Measurements on C10H10AuN2S8 (P-1) find a volume of 13.30 Å³/atom (150 K, diffraction). According to PET-OMAD-S+D3(BJ) (machine-learned potential), C₁₀H₁₀AuN₂S₈ (P1̄, triclinic) has a volume of 12 Å^3/atom.
At the BEEF-vdW level, ThCr2Si2-type Co₂SmP₂ (-1.6% uniaxial strain along [001]) shows a volume of 15 Å^3/atom.
Experimentally, unstrained Al2Pt (Fm-3m) has a volume of 17.20 Å³/atom (diffraction). According to BEEF-vdW, fluorite-type Al₂Pt (Fm3̄m, cubic) (+1% uniaxial strain along [111]) has a volume of 18 Å^3/atom.
At the GFN1-xTB (tight binding) level, Al₂GaAs₃ (P3m1, trigonal) shows a volume of 22 Å^3/atom.
According to GGA-PBEsol, Sb₄MnSe₈ (R3̄m, rhombohedral) (+1.6% biaxial strain in the (0001) plane) has a volume of 25 Å^3/atom.
At the rev-vdW-DF2 level, Bi2SnGeSb2Te8 (Pm) shows a volume of 33 Å^3/atom.
Experiment gives unstrained Ba3V2O8 (R-3m) a volume of 15.88 Å³/atom (diffraction). According to GGA-PBEsol, Ba3V2O8 (R-3m) (-1% uniaxial strain along [1-100]) has a volume of 15 Å^3/atom.
At the r2SCAN meta-GGA level, PoSe₃ (Im3̄m, cubic) shows a volume of 26 Å^3/atom.
At the r2SCAN meta-GGA level, ScCuSe₂ (P3m1, trigonal) shows a volume of 21 Å^3/atom.
At the DFT-LDA level, Al₄InP₄As (I4̄, tetragonal) shows a volume of 21 Å^3/atom.
According to HSEsol, V5WRu4 (P4/mmm) has a volume of 13 Å^3/atom.
According to GGA-PBEsol, Ni₂Cr (Fmmm, orthorhombic) has a volume of 11 Å^3/atom.
At the PET-MAD-S 1.6 (machine-learned potential) level, La₃Ca₃As₂PS₃ (Cm, monoclinic) shows a volume of 27 Å^3/atom.
Experiment gives SiSe2 (Ibam) a volume of 28.28 Å³/atom (diffraction). At the r2SCAN meta-GGA level, SiSe₂ (P2₁/c, monoclinic) shows a volume of 27 Å^3/atom.
As measured, Li (Fm-3m) has a volume of 21.35 Å³/atom (diffraction). According to r2SCAN-L, fcc Li has a volume of 19 Å^3/atom.
In the lab, unstrained C (R-3m) shows a volume of 8.74 Å³/atom (diffraction). According to r2SCAN+rVV10, rhombohedral graphite (C) (+0.5% uniaxial strain along [11-20]) has a volume of 9 Å^3/atom.